Simulation summary

Q: What does PBEsol give for MnRu2Al (I4/mmm, No. 139) (biaxial ε∥ = -2%, (001) plane)?
A: The calculated band gap is 0.0 eV.

Q: What does revPBE give for CTiO4 (Pmn2_1, No. 31)?
A: The calculated band gap is 0.8 eV.

Task: estimate the LDA result for Ga4TeSeS2 (Pm).
Answer: calculated band gap 1.2 eV

Q: What does LDA give for Zn8S7Se (P3m1, No. 156) (biaxial ε∥ = +1.5%, (0001) plane)?
A: The calculated band gap is 1.3 eV.

Task: estimate the HSEsol result for La2Y2Lu2O9 (P3m1, No. 156) ([0001] axis strained uniaxially by +1.2%).
Answer: calculated band gap 5.1 eV

Q: What does HSE06@PBE give for MgZnO2 (P3m1) (-3% uniaxial strain along [0001])?
A: The calculated band gap is 3.6 eV.
When MgZnO2 (alloy, P63mc) is measured, the band gap is 4.5 eV (film).

Task: estimate the HSE06@PBE result for B2NP (Ima2).
Answer: calculated band gap 1.2 eV

Q: What does PBE0@PBE give for Al4PAs3 (Cm) (-0.75% biaxial strain in the (001) plane)?
A: The calculated band gap is 3.0 eV.

Task: estimate the LDA (VWN) result for KCuH3 (Pm-3m) (on the lattice of KCrH3).
Answer: calculated band gap 0.0 eV

Q: What does GW (G0W0 from LDA) give for Sr3SiSe (P3m1) (at 2 GPa)?
A: The calculated band gap is 1.1 eV.

Task: estimate the PBE result for Cs2Cu3ZrF12 (R-3m, No. 166) (remark: doubtful).
Answer: calculated band gap 0.2 eV

Task: estimate the PBE0 result for SnGeSi6 (R3m, No. 160).
Answer: calculated band gap 1.4 eV

Task: estimate the PBE+D3(BJ) result for PdPbBi (I4mm, No. 107).
Answer: calculated band gap 0.0 eV

Q: What does r2SCAN give for In3GaTe3Se (Immm, No. 71) (+2.4% uniaxial deformation along [100], cell otherwise fixed)?
A: The calculated band gap is 0.0 eV.

Q: What does MS2 give for LaAu (Cmcm, No. 63) (biaxial ε∥ = +0.5%, (001) plane)?
A: The calculated band gap is 0.0 eV.

Task: estimate the PBE result for CdZn6O7 (Imm2) (on the lattice of MgZn6O7).
Answer: calculated band gap 0.4 eV

Task: estimate the LDA result for TiNbCu4 (F-43m, No. 216) (biaxial ε∥ = +1%, (001) plane).
Answer: calculated band gap 0.0 eV

Task: estimate the PBE+rVV10L result for Mo4S3Te5 (Pm, No. 6) (biaxial ε∥ = +1.5%, (001) plane).
Answer: calculated band gap 0.5 eV

Task: estimate the PBE result for Ge3Si3N8 (R3) (+0.5% biaxial strain in the (0001) plane).
Answer: calculated band gap 2.7 eV

Q: What does HSE06@PBE give for a sheet of HfSSe (+1.6% uniaxial strain along a shortest lattice vector)?
A: The calculated band gap is 1.6 eV.

Task: estimate the SCAN result for InGa2PSb2 (I-4m2, No. 119).
Answer: calculated band gap 0.0 eV

Task: estimate the HSE06 result for sodium ferrate (Cmcm, No. 63) (ferromagnetic configuration).
Answer: calculated band gap 2.8 eV

Q: What does HSE06 give for Sn3SiC4 (P-43m, No. 215) (biaxial ε∥ = +1.2%, (001) plane)?
A: The calculated band gap is 2.3 eV.

Task: estimate the HSEsol result for a nanosheet of V2S3Se (biaxial in-plane strain ε = +2%) (remark: doubtful: the run may have ended in a false, metastable or unconverged electronic or spin state).
Answer: calculated band gap 0.6 eV

Task: estimate the PBE result for TlI-type tin monosulfide (biaxial ε∥ = -0.5%, (100) plane).
Answer: calculated band gap 0.3 eV
When unstrained SnS (α, herzenbergite) is measured, the band gap is 1.1 eV (bulk).

Task: estimate the GFN1-xTB (tight binding) result for SnSi4C5 (P3m1, No. 156) (P = 3 GPa).
Answer: calculated band gap 2.0 eV

Task: estimate the optB88-vdW result for smithsonite (ZnCO3) (R-3c) (at 20 GPa).
Answer: calculated band gap 3.9 eV

Q: What does r2SCAN give for La2Sb (I4/mmm, No. 139)?
A: The calculated band gap is 0.0 eV.
Experiment gives it a band gap of 0 eV (a metal, no gap).

Q: What does HSE06+D3(BJ) give for NaAgS (Pnma, No. 62)?
A: The calculated band gap is 1.1 eV.

Task: estimate the HSE06 result for In2AlAs3 (I-4m2).
Answer: calculated band gap 0.8 eV

Q: What does HSE06@PBE give for InAl3N4 (C2/m, No. 12)?
A: The calculated band gap is 3.0 eV.

Task: estimate the LDA result for Ge9C (Cm, No. 8) (biaxial ε∥ = +3%, (010) plane).
Answer: calculated band gap 0.0 eV